{"compound": "D022 Al3Nb", "system": "Ta replacing Al (TaAl) (site 2 of 2), 1 of 27 replaced", "method": "GAM", "electronic density of states near the Fermi level (within about 0.4 eV) [states/eV per atom]": 0.305}
{"compound": "RuZrSi", "space_group": "Cc", "method": "AM05", "electronic density of states near the Fermi level (within about 0.4 eV) [states/eV per atom]": 0.421}
{"compound": "Mo2Ta2S7Te", "space_group": "P3m1", "method": "DFT-LDA", "electronic density of states near the Fermi level (within about 0.4 eV) [states/eV per atom]": 0.408}
{"compound": "AlCoFe7Nb3", "space_group": "P3m1", "system": "neutral Co-on-Fe antisite (CoFe) (next to 6 Fe), cell size N_atoms = 36", "method": "HSE12s", "remark": "not the ground state", "electronic density of states near the Fermi level (within about 0.4 eV) [states/eV per atom]": 0.464, "spin polarization P close to the Fermi level [%]": 14.23, "total spin moment m_s of the cell [μ_B]": 58.87, "maximum spin magnetic moment on a single atom [μ_B]": 3.301}
{"compound": "Zn2CoLa6", "space_group": "P-62m", "system": "Au replacing Zn (AuZn), 1 of 6 replaced", "method": "GGA-PBEsol", "electronic density of states near the Fermi level (within about 0.4 eV) [states/eV per atom]": 1.174}
{"compound": "HfNb2Ga3", "space_group": "P2/m", "method": "r²SCAN+SOC", "electronic density of states near the Fermi level (within about 0.4 eV) [states/eV per atom]": 0.426}
{"compound": "InTi2N MAX phase", "system": "Pt replacing Ti (PtTi), 1 of 16 replaced", "method": "HSE", "electronic density of states near the Fermi level (within about 0.4 eV) [states/eV per atom]": 0.348}
{"compound": "WTi2", "space_group": "P-3m1", "system": "neutral Ti-on-W antisite (TiW), cell size N_atoms = 27", "method": "GGA-PBEsol", "electronic density of states near the Fermi level (within about 0.4 eV) [states/eV per atom]": 1.411}
{"compound": "InYb2Ge2", "space_group": "P4/mbm", "system": "Al replacing In (AlIn), 1 of 6 replaced", "method": "HSE", "electronic density of states near the Fermi level (within about 0.4 eV) [states/eV per atom]": 0.401}
{"compound": "Sc5Ge3", "space_group": "Fmmm", "system": "neutral Sc vacancy (VSc) (11-fold site), cell size N_atoms = 32", "method": "DFT-LDA", "electronic density of states near the Fermi level (within about 0.4 eV) [states/eV per atom]": 1.001}
{"compound": "Al6Ni3CoRu2", "space_group": "P3m1", "method": "r²SCAN+rVV10", "electronic density of states near the Fermi level (within about 0.4 eV) [states/eV per atom]": 0.461}
{"compound": "hexagonal SnFe3", "experiment": "ordered moment = 2.27 μB (single crystal, for Fe, 2 K, SQUID saturation magnetisation per Fe)", "method": "HSE", "electronic density of states near the Fermi level (within about 0.4 eV) [states/eV per atom]": 0.337, "spin polarization P close to the Fermi level [%]": -33.21, "maximum spin magnetic moment on a single atom [μ_B]": 3.099}
{"compound": "In3RhIr2Mg3", "space_group": "P-62m", "method": "HSE", "electronic density of states near the Fermi level (within about 0.4 eV) [states/eV per atom]": 0.310}
{"compound": "CaIn2SnTe4", "space_group": "P2/m", "system": "Mg substituting for In (site 2 of 2), 1 in 8", "method": "r²SCAN", "electronic density of states near the Fermi level (within about 0.4 eV) [states/eV per atom]": 0.370}
{"compound": "Ni3Au2PdCo", "space_group": "Imm2", "method": "r²SCAN", "electronic density of states near the Fermi level (within about 0.4 eV) [states/eV per atom]": 1.002, "spin polarization P close to the Fermi level [%]": -69.02, "maximum spin magnetic moment on a single atom [μ_B]": 2.086}
{"compound": "Ti4TaGe3", "space_group": "C2/c", "method": "GGA-PBEsol", "remark": "doubtful: it relaxed to a cell whose proportions differ from the given one's by over 8%", "electronic density of states near the Fermi level (within about 0.4 eV) [states/eV per atom]": 0.840}